Calculated properties

* ordered W0.5Mo0.5Te2 (P-6m2, No. 187): HSE06+D3 net moment 0.00 μB per atom
* Ag3BeCuSSe7Si2Zn (P1, No. 1), donors: 10, acceptors: 10, bias: 0.3: Kwant, on bands from HSE06 with spin-orbit coupling tunnelling current at a reverse bias of 0.3 V 3.1 log₁₀ of A/cm², tunnelling resistance at zero bias -2.9 log₁₀ of Ω cm², peak forward tunnelling current 1.4 log₁₀ of A/cm²
* CdP2 (P4_32_12, No. 96): r²SCAN+rVV10 energy of formation -0.07 eV per atom
* rock salt SSc: anisotropic Eliashberg theory in PBEsol superconducting temperature by anisotropic Eliashberg theory 6.7 K [lab value: superconducting temperature 4.8 K (by specific heat, on a polycrystal)]
* B14H2N14Na2O5P2 (P-1, No. 2): r²SCAN+rVV10 volume 10.3 Å³ per atom
* K2CuVSe2S2 (P-1): DFT (r2SCAN) bulk modulus 22 GPa
* C12P3Y4 (P-3m1, No. 164): rev-vdW-DF2 net moment 0.00 μB per atom
* AsIn2Se (P4/mmm, No. 123): DFT (r2SCAN) net moment 0.00 μB per atom
* BaBi3IO4Se (P4/nmm, No. 129), gap: HSE06: r²SCAN with the gap of HSE06, with independent particles thickness for an optical density of 3 at 193 nm 62 nm, film's refractive index n at 193 nm 1.85, film's extinction coefficient k at 193 nm 1.73
* Bi4O11TeW2 (P2/c, No. 13), gap: HSE06, wavelength: 248, period: 100, width: 30, height: 150: r²SCAN with the gap of HSE06, with independent particles film's refractive index n at 248 nm 2.94, film's extinction coefficient k at 248 nm 1.80
* H2O4ScY (R-3m, No. 166): DFT (r2SCAN) density 3.74 g/cm³, energy above competing phases 136 meV/atom, cohesive energy 5.72 eV/atom
* Ga3Al4 (R-3m), spin-orbit: if heavy: isotropic Eliashberg theory in r²SCAN superconducting temperature by isotropic Eliashberg theory 3.4 K
* Al6LuY (P4/mmm, No. 123): DFT (r2SCAN) volume 18.6 Å³ per atom
* CaCsO8ReW (P3m1, No. 156): DFT (r2SCAN) net moment 0.00 μB per atom
* AgLuMgTe3 (P3m1, No. 156): hybrid DFT (HSE06) computed band gap 1.76 eV
* Ca2Ge2N6Sr3 (C2/c, No. 15): Meep, on r²SCAN with the gap of HSE06 wire-grid extinction ratio at 193 nm 38.1 dB, wire-grid transmittance at 193 nm 27 %
* Ni5O7 (C2/m, No. 12), temperature: 300: Boltzmann equation in r²SCAN+U mean width of the phonons, as a share of their frequency, in r2SCAN+U at 300 K 1.0 %, share of the lattice thermal conductivity that is tunnelling between modes at 300 K by the Boltzmann equation in r2SCAN+U 2.22 %
* Cu3GeS4 (P-43m, No. 215), (311) surface plane: r²SCAN+rVV10 surface energy 0.53 J/m²
* Ag3Au4Pd5 (P-4m2, No. 115): DFT (r2SCAN) net moment 0.00 μB per atom
* HfNOSe2Ta (P2_1, No. 4): r²SCAN+rVV10 energy of formation -1.79 eV per atom
* AlCsO4Ti (F-43m, No. 216): DD-r²SCANH with spin-orbit coupling computed band gap 8.09 eV
* AlB2 (P6/mmm, No. 191): DFT (r2SCAN) shear modulus 125 GPa, Young's modulus 309 GPa [lab value: Young's modulus 500 GPa (single crystal, platelets, tensile, in platelet plane)]
* ordered BaMg1.5Cd0.5As2 (P-4m2, No. 115): HSE06+D3 net moment 0.00 μB per atom
* C3ReTi2 (P6_3/mmc, No. 194): DFT (r2SCAN) computed band gap 0.00 eV
* In2O6Te (P4_2/mnm, No. 136), temperature: 300, mass of: In, mass: 70.0: Boltzmann equation in PET-MAD, on a structure that the potential relaxed and DFT didn't, with In's mass set to 70 mean lattice thermal conductivity at 300 K by the Boltzmann equation in a learned potential, with one element's mass changed 18.51 W/(m K), lattice thermal conductivity in its best direction at 300 K by the Boltzmann equation in a learned potential, with one element's mass changed 18.80 W/(m K), lattice thermal conductivity in its worst direction at 300 K by the Boltzmann equation in a learned potential, with one element's mass changed 17.93 W/(m K), ratio of the best direction's lattice thermal conductivity to the worst's at 300 K by the Boltzmann equation in a learned potential, with one element's mass changed 1.05, mean lattice thermal conductivity with one isotope of each element at 300 K by the Boltzmann equation in a learned potential, with one element's mass changed 18.70 W/(m K), mean width of the phonons, as a share of their frequency, at 300 K by the Boltzmann equation in a learned potential, with one element's mass changed 1.17 %
* PdTe5 (P-3m1, No. 164): r²SCAN+rVV10 density 7.39 g/cm³, cohesive energy 2.95 eV/atom, states at Fermi level 0.493 per eV per atom
* N4SiTi6 (Cmcm, No. 63), (130) surface plane: DFT (r2SCAN) surface energy 1.56 J/m²
* CaN2Ta (R-3m, No. 166): DFT (PBEsol) volume 11.8 Å³ per atom
* BeMg3S4 (P-43m, No. 215): DD-r²SCANH excess of the least direct gap over the band gap by DD-r2SCANH 0.00 eV
* RbGaTe2 (C2/m): r²SCAN+rVV10 energy of formation -0.82 eV per atom
* ordered Cs0.5Li0.5BeI3 (P1, No. 1): r²SCAN+rVV10 density 4.32 g/cm³, energy above competing phases -3 meV/atom, cohesive energy 2.93 eV/atom
* ClOTb (P4/nmm, No. 129): DFT (r2SCAN) volume 17.0 Å³ per atom